Calculated properties

HSE06 predicts that orthorhombic La3Ni2N3SbP [No. 63] has a volume of 16.9 Å³/atom.

EAM (force field) gives aluminium (Al) a volume of 16.4 Å³/atom. Measurements on it find a volume of 16.60 Å³/atom (diffraction).

EAM (force field) gives orthorhombic Au6Ag5Cu [No. 71] a volume of 16.4 Å³/atom.

PBEsol gives hexagonal YNb2B6 [No. 191] a volume of 9.8 Å³/atom.

r2SCAN gives tetragonal RuPt3 [No. 123] a volume of 14.8 Å³/atom.

rVV10 gives orthorhombic TaWS4 [No. 51] a volume of 19.3 Å³/atom.

PBEsol gives monoclinic Sc6As2S [No. 12] a volume of 19.7 Å³/atom.

HSE06 gives monoclinic VZn2CdGa3 [No. 12] a volume of 16.9 Å³/atom.

PBEsol gives tetragonal tetratantalum hafnium pentacarbide (HfTa4C5) [No. 139] a volume of 11.2 Å³/atom.

r2SCAN gives rhombohedral KNaLiAu3P2 [No. 160] a volume of 22.6 Å³/atom.

r2SCAN gives tetragonal Cs2O8IBr [No. 119] a volume of 21.1 Å³/atom.

r2SCAN gives hexagonal LaB4C4 [No. 187] a volume of 13.0 Å³/atom.

PET-OMAD-S (machine-learned potential) predicts that Cu3Ge [Pm-3m] has a volume of 12.2 Å³/atom.

SevenNet-0 (machine-learned potential) gives orthorhombic Nb5Co6Pt [No. 71] (remark: doubtful: it relaxed to a cell whose proportions differ from the given one's by over 8%) a volume of 14.4 Å³/atom.

r2SCAN gives monoclinic AgGaSeS [No. 7] a volume of 23.2 Å³/atom.

PET-OMat-S (machine-learned potential) predicts that tetragonal Pt4Ni [No. 87] has a volume of 14.7 Å³/atom.

r2SCAN predicts that RuO3 [P6322] has a volume of 10.5 Å³/atom.

PBEsol gives orthorhombic MgSb2 [No. 64] a volume of 27.9 Å³/atom.

HSE06 gives rhombohedral La2Rh3Hg [No. 166] a volume of 20.1 Å³/atom.

r2SCAN predicts that karrooite (MgTi2O5) [Cmcm] has a volume of 11.4 Å³/atom. Experiment gives it a volume of 11.37 Å³/atom (diffraction).

HSE06 predicts that tetragonal Ag2TeI4 [No. 87] has a volume of 39.7 Å³/atom.

MACE-MPA-0 (machine-learned potential) predicts that monoclinic Ti6Co5Ni3Zn2 [No. 6] has a volume of 13.0 Å³/atom.

MACE-MPA-0 (machine-learned potential) gives orthorhombic scandium sesquiselenide (Sc2Se3) [No. 70] a volume of 24.6 Å³/atom.

SG4 predicts that trigonal CsRbMgFeH6 [No. 156] has a volume of 15.4 Å³/atom.

PET-OMat-S (machine-learned potential) gives tetragonal tantalum diarsenide (TaAs2) [No. 139] a volume of 17.0 Å³/atom.

SevenNet-0 (machine-learned potential) predicts that hexagonal TaCrB4 [No. 191] has a volume of 8.4 Å³/atom.

r2SCAN predicts that cubic Mg4Nb4FeRu3Ni4 [No. 215] has a volume of 14.3 Å³/atom.

PBEsol gives tetragonal Hf2Ni2AlSb [No. 122] a volume of 17.6 Å³/atom.

PBEsol predicts that Hf3Zr3CoAlIn [P-6] has a volume of 19.8 Å³/atom.

HSE06 gives orthorhombic ScHfIr2 [No. 65] a volume of 17.0 Å³/atom.

r2SCAN predicts that RbSnInCl6 [P312] has a volume of 33.9 Å³/atom.

HISS gives monoclinic La4PdPSeS [No. 10] a volume of 27.5 Å³/atom.